Calculated properties

Crystal  Symmetry  System  measured  Theory  Remark  Result
La3SbBiAs  C2/c  at 1 GPa  -  PET-MAD-S 1.6 (machine-learned potential)  -  lowest zone-centre optic mode frequency (negative when imaginary) 63.42 cm-1
NaYSSe  R3m  -  -  G0W0+BSE  -  binding energy of the lowest Q = 0 exciton 0.541 eV; optical gap (lowest bright exciton) 3.850 eV; RI at 589 nm (incl. excitons) 2.459
YHfTiIr$_{2}$  F222  -  -  PET-OMat-S (machine-learned potential)  -  ω$_{max}$(Γ) of the simulation cell 273.8 cm-1; enthalpy of mixing ΔH$_{mix}$ from the I4/mmm end members YTi$_{2}$Ir$_{2}$ and YHf$_{2}$Ir$_{2}$ 22.55 meV atom⁻¹
HfCuGa$_{2}$  P4/mmm  in the TaCuGa$_{2}$ lattice  -  BLYP  -  near-Fermi-level density of states (DOS, window half-width ≈ 0.2 eV) 0.324 states/eV per atom; avg. Fermi velocity v$_{F}$ 6.732 10⁵ m/s
TaNi$_{2}$In  Fm-3m  -  -  PET-OMAD-S (machine-learned potential)  -  bulk modulus B$_{0}$ 185 GPa
beryllia (BeO)  P4$_{2}$/mnm  at 2.5 gigapascals  BeO (P42/mnm) at ambient pressure: volume = 6.97 Å³/atom (diffraction)  r²SCAN  -  mean atomic volume 7.1 Å³/atom
ZrOSe  P4/nmm  in the ZrOS lattice  -  LDA  doubtful: the gap is so narrow that the bands may be crossed or inverted  theoretical VBM–CBM gap 0.02 eV
CuCdGaS$_{3}$  Cm  +3% isotropic strain within the (001) plane  -  r²SCAN  without LO-TO splitting  highest optical phonon frequency at Γ 366 cm-1
CsNa$_{2}$InCl$_{6}$  R3  -  -  PBEsol  doubtful  hole effective mass (harmonic mean over directions) 3.231 m_e
HfTiCoNi  Amm2  on the lattice of HfZrCoNi  -  r²SCAN  -  near-Fermi-level density of states (DOS, window half-width ≈ 0.2 eV) 0.920 states/eV per atom; avg. Fermi velocity v$_{F}$ 2.517 10⁵ m/s
lutetium oxyselenide (Lu$_{2}$O$_{2}$Se)  P-3m1  -  -  r²SCAN  without LO-TO splitting  highest optical phonon frequency at Γ 487 cm-1
Sr2AuO2I  R-3m  -  -  PBEsol  -  elastic modulus C$_{33}$ 82.16 GPa; elastic modulus C$_{44}$ 14.16 GPa; ν$_{H}$ 0.337; longitudinal wave velocity of the polycrystalline aggregate 3.465 km/s; polycrystalline transverse sound velocity 1.720 km/s; Debye temperature derived from elastic moduli 198.9 K
strontium hafnate (SrHfO$_{3}$)  Cmcm  -2% isotropic strain within the (001) plane  unstrained SrHfO3 (Pnma): static permittivity = 31 (ceramic, at 1 MHz)  r²SCAN  -  low-frequency dielectric constant 34.3
IrCo$_{3}$Al$_{4}$  P4/mmm  -  -  vdW-DF2  -  theoretical VBM–CBM gap 0.00 eV
KIBr  C2/m  -  -  HSE06  -  mean atomic volume 47.9 Å³/atom
Sr$_{2}$AsCl  R-3m  -  -  WC  -  hole effective mass (harmonic mean over directions) 0.568 m_e
K$_{2}$MgZrS$_{4}$  P2/m  -  -  PBEsol  doubtful  low-frequency dielectric constant 22.2
LiAgGeO3  P212121  -  -  SevenNet-0 (machine-learned potential)  -  mean atomic volume 13.0 Å³/atom
Zr$_{3}$BC$_{3}$  P4/mmm  -  -  HSE06  -  mean atomic volume 12.2 Å³/atom
GaPSSe$_{3}$  P1  +0.5% isotropic strain within the (001) plane  -  r²SCAN  -  low-frequency dielectric constant 8.7
PtIn2  Fm-3m  -  -  PBEsol  -  near-Fermi-level density of states (DOS, window half-width ≈ 0.2 eV) 0.377 states/eV per atom; avg. Fermi velocity v$_{F}$ 11.43 10⁵ m/s
Al$_{5}$NP$_{4}$  R3m  -  -  PET-OMAD-S+D3(BJ) (machine-learned potential)  -  elastic modulus C$_{44}$ 38.25 GPa; ν$_{H}$ 0.315; empirically predicted hardness H$_{V}$ 6.260 GPa; longitudinal wave velocity of the polycrystalline aggregate 7.781 km/s; polycrystalline transverse sound velocity 4.045 km/s; Debye temperature derived from elastic moduli 515.4 K
RbCdIrBr$_{4}$Cl$_{2}$  C2  -  -  r²SCAN  -  hole effective mass (harmonic mean over directions) 2.366 m_e; ω$_{max}$(Γ) of the simulation cell 310.4 cm-1; enthalpy of mixing ΔH$_{mix}$ from the P312 end members RbCdIrCl$_{6}$ and RbCdIrBr$_{6}$ -1.440 meV atom⁻¹
BaSbP  Cmmm  at 4.5 gigapascals  -  r²SCAN  -  theoretical VBM–CBM gap 0.00 eV